## RbLaIn2Br6 in R3
evGW@r2SCAN results
computed smallest direct gap: 6.002 eV

## GaAl3Sb3As in Pmm2, -0.75% biaxial strain in the (100) plane
HSE06 results
computed smallest direct gap: 1.254 eV
E_strained − E_unstrained: 1.247 meV atom⁻¹
average in-plane stress (tensile positive): -0.970 GPa

## LiInO2 in P3m1, on the lattice of LiTlO2
LDA results
computed smallest direct gap: 2.076 eV

## chromatite (calcium chromate), at 2.5 GPa
B3LYP results
computed smallest direct gap: 3.875 eV

## Sb2Se2Te in R-3m, at 1.5 GPa
HSE03 results
computed smallest direct gap: 0.483 eV

## Na2ZnSiSe2S2 in C2
DSH results
computed smallest direct gap: 4.551 eV

## YPb2NbO6 in C2/m
r2SCAN+rVV10 results
computed smallest direct gap: 2.558 eV

## TiAuGa in F-43m, -3.6% biaxial strain in the (001) plane, other dimensions held
HSE06 results
computed smallest direct gap: 1.339 eV

## CdPtSn2O6 in Cmmm, +1.5% uniaxial strain along [001], other dimensions held
HSE06 results
remark: doubtful
computed smallest direct gap: 1.402 eV

## alpha-PbO2-type tin dioxide, +5.4% shear strain between [010] and [100]
LDA results
computed smallest direct gap: 1.348 eV
expt.: SnO2 (Pbcn): band gap 3.74 eV (film, optical transmission)

## 2H-ScCuO2
HSEsol results
computed smallest direct gap: 3.718 eV
expt.: ScCuO2 (3-layer polytype, R-3m): optical gap 3.88 eV (powder, UV-vis absorption spectra)

## BaMg5P4 in P-3m1, +2.25% uniaxial strain along [1-100], other dimensions held
PBEsol results
computed smallest direct gap: 1.448 eV

## Na2AcYS4 in P2/m, at 6 GPa
HSE06 results
computed smallest direct gap: 3.123 eV

## Tl3In2I5 in C2/m
HSE06 results
computed smallest direct gap: 2.317 eV

## NaAgAl2S4 in I-4, -1% biaxial strain in the (001) plane
HISS results
computed smallest direct gap: 4.498 eV
E_strained − E_unstrained: 0.675 meV atom⁻¹
average in-plane stress (tensile positive): -0.496 GPa

## GST124 (GeSb2Te4) in R3m, -1% biaxial strain in the (0001) plane
HSE12s results
computed smallest direct gap: 0.406 eV

## CdAgPO4 in I-4
PBE0 results
computed smallest direct gap: 4.330 eV

## zirconium disulfide (ZrS2) in P63mc, +3% uniaxial strain along [11-20], other dimensions held
r2SCAN+D3(BJ) results
computed smallest direct gap: 1.652 eV

## KAgZrF6 in P312, at 5 GPa
HSE12+SOC results
computed smallest direct gap: 5.907 eV

## Ba2GeS4 in Ama2, on the lattice of Ba2SiS4
PBEsol+D3 results
computed smallest direct gap: 2.736 eV

## Sc3TaO7 in C2221
PBEsol0 results
computed smallest direct gap: 5.945 eV

## InAl2P2As in I-4m2, on the lattice of GaAl2P2As
HSE06 results
computed smallest direct gap: 2.421 eV

## AgGaI4 in I-4
SOGGA results
computed smallest direct gap: 2.258 eV

## GaAlSb2 in R3m, +2.4% biaxial strain in the (0001) plane
HSE06 results
computed smallest direct gap: 0.453 eV